Simulation summary

CuInBr$_4$ (C2/m, monoclinic), biaxially strained by -1.2% in the (100) plane | rev-vdW-DF2 | volume: 26.6 Å³ per atom
CoNi3Al2 (P4mm) | MACE-MPA-0 (machine-learned potential) | lowest optical phonon frequency at Γ (imaginary shown as negative): 121.8 1/cm
Cl (Cmce), at 6 GPa | rev-vdW-DF2 | volume: 20.1 Å³ per atom; vs lab value: Cl (Cmce) at ambient pressure: volume = 27.53 Å³/atom (22 K, diffraction)
rock-salt InAs (Fm-3m) | r2SCAN | density of states N(E) averaged over approximately E$_F$ ± 0.2 eV: 0.543 states/eV per atom | average Fermi velocity: 7.924 10⁵ m/s
BN (P-6m2, hexagonal), +3% axial strain along [1-100] at fixed cross-section | GFN1-xTB (tight binding) | total energy per atom referenced to zero strain: 20.64 meV per atom | uniaxial stress (tension positive): 23.15 GPa
Y2Ge2O7 (P43212) | r2SCAN | volume: 13.1 Å³ per atom; vs lab value: volume = 13.02 Å³/atom (diffraction)
γ-MoC (P-6m2) | PBEsol | compression modulus: 373 GPa
SrCa3Po4 (Pm-3m), +1.5% biaxial strain in the (110) plane | HSE06 | mass per unit volume: 5.849 g/cm^3 | average nearest-neighbor distance: 3.320 Å | minimum first-shell distance around Po: 3.320 Å | distance from Po to its farthest first-shell neighbor: 3.362 Å | strain along the (110) plane normal: -1.135 %
Ni$_5$IrGe$_3$ (Amm2, orthorhombic) | PBEsol | mass per unit volume: 10.82 g/cm^3 | average nearest-neighbor distance: 2.355 Å | cell parameter a: 2.821 Å | b: 11.54 Å | cell parameter along the c axis: 6.634 Å | average Ir-site bond length (11 nearest neighbors): 2.629 Å
α-N (Pa-3, cubic), -3.6% axial strain along [110] at fixed cross-section | rev-vdW-DF2 | total energy per atom referenced to zero strain: 1.377 meV per atom | uniaxial stress (tension positive): -0.122 GPa
Co$_2$MnAl$_4$ (I4mm, tetragonal) | HSE06 (remark: not the ground state; doubtful) | volume: 12.7 Å³ per atom
Cd$_2$Hg$_2$SSe$_3$ (R3m, rhombohedral) | PBEsol | volume: 27.7 Å³ per atom
MgCoAu2B (P4/mmm) | PET-OMat-S (machine-learned potential) | ΔH$_f$: -0.04 eV per atom
Co$_4$Ag$_3$Al (Cm, monoclinic), spin polarisation off | r2SCAN | density of states N(E) averaged over approximately E$_F$ ± 0.2 eV: 1.243 states/eV per atom | total energy with respect to the ferromagnetically initialised solution: 493.8 meV per Co atom
Na$_3$TaF$_8$ (C2/c, monoclinic), 4 GPa | evGW0+BSE | electron–hole binding energy of the lowest direct excitonic state: 3.330 eV | lowest bright exciton energy: 8.130 eV | n(589 nm) with excitonic effects: 1.460
CdGeO$_3$ (R-3c, rhombohedral), 5 GPa | PBEsol | cell parameter a: 5.242 Å | cell parameter along the c axis: 12.80 Å | mass per unit volume: 7.620 g/cm^3 | average nearest-neighbor distance: 1.959 Å | minimum first-shell distance around Ge: 1.905 Å | distance from Ge to its farthest first-shell neighbor: 1.905 Å; vs lab value: CdGeO3 (diopside type, C2/c) at ambient pressure: density = 5.7 g/cm³ (direct density measurement)